Computed values

formula & symmetry & case & functional & remark & result & experiment \\
\hline
MoSiC2 & P3m1 & +3% [0001] uniaxial strain, lateral dimensions fixed & r²SCAN & - & softest optical mode frequency at q = 0 (negative if unstable) 165.7 1/cm & - \\
LaW2MnO8 & P-1 & - & r²SCAN & - & net magnetization 0.3 μB/atom & - \\
ordered KI0.5Br0.5 & P4/mmm & - & GGA-PBE & - & mass per unit volume 3.222 g cm⁻³; average nearest-neighbor distance 3.599 angstrom; lattice parameter along the a axis 4.188 angstrom; unit-cell parameter c 8.372 angstrom; ⟨d⟩ from the K site to its 14 NNs 3.868 angstrom & - \\
ordered Hf0.25Ti0.75N & Pm-3m & - & vdW-DF-C09 & - & volume 10 Å3/atom & - \\
ordered Cd0.25Zn0.75O & Amm2 & lattice fixed to that of MgZn3O4 & r²SCAN & - & computed Eg 0.7 eV & Cd0.25Zn0.75O (alloy, P63mc): band gap = 2.46 eV (film, near-band-edge luminescence) \\
ZnGeN2 & R3m & - & GGA-PBEsol & - & bulk elastic modulus 163 GPa & - \\
Ti3AlN4 & Pm-3m & - & SevenNet-l3i5 (machine-learned potential) & - & volume 9 Å3/atom & - \\
LiCaGaAs2 & P3m1 & - & SevenNet-l3i5+D3(BJ) (machine-learned potential) & without LO-TO splitting & highest optical phonon frequency at Γ 362 1/cm & - \\
Sr2CaF6 & Immm & +3.6% biaxial strain parallel to (001), zero out-of-plane strain & GGA-PBEsol & - & static εr 11 & - \\
Sn3S4Se2 & P-3m1 & (0001) biaxial strain, ε = -0.75% & B3LYP & - & computed min. direct gap 2.268 eV & - \\
PbSb2Te4 & I-4m2 & - & MACE-MPA-0 (machine-learned potential) & - & softest optical mode frequency at q = 0 (negative if unstable) -104.1 1/cm & - \\
CaInAs & P63/mmc & - & GGA-PBE & doubtful & density of states N(E) averaged over approximately EF ± 0.2 eV 0.508 states/eV per atom & - \\
ordered BiTe0.5Se0.5 & P3m1 & (0001) biaxial strain, ε = +2.25% & revPBE+D3(BJ) & doubtful: the gap is so narrow that the bands may be crossed or inverted & computed min. direct gap 0.088 eV & - \\
SnSi5 & P3m1 & [0001]–[11-20] shear strain: +1.2% & HSE & - & computed Eg 0.5 eV & - \\
Mg2P2O7 & C2/m & lattice fixed to that of Mg2As2O7 & LDA & doubtful & hole effective mass (harmonic mean over directions) 2.497 m₀ & - \\
ZrWSi4 & C2/m & - & GGA-PBE & - & ⟨d⟩ from the Zr site to its 10 NNs 2.795 angstrom & - \\